DFT results

Formula & Space group & System & Functional & Remark & Result \\
\hline
MgV2O6·2H2O (310) & C2/m & - & r²SCAN+rVV10 & perhaps lowered by a distortion & γ_surf 0.53 J m⁻² \\
Sc5N7 & P4/mmm & - & r²SCAN+rVV10 & - & bulk modulus B0 130 GPa \\
K3GdBr6 & P21/c & - & an estimate of Ce³⁺'s light (PBEsol ΔSCF and a learned potential's force constants, scaled to measurement) & - & estimated Ce³⁺ 5d–4f photoluminescence (PL) energy 3.51 eV \\
Li2CaTiO4 & I-42m & neutral O vacancy, O-rich & r²SCAN+U & - & defect formation enthalpy ΔHf 6.73 eV \\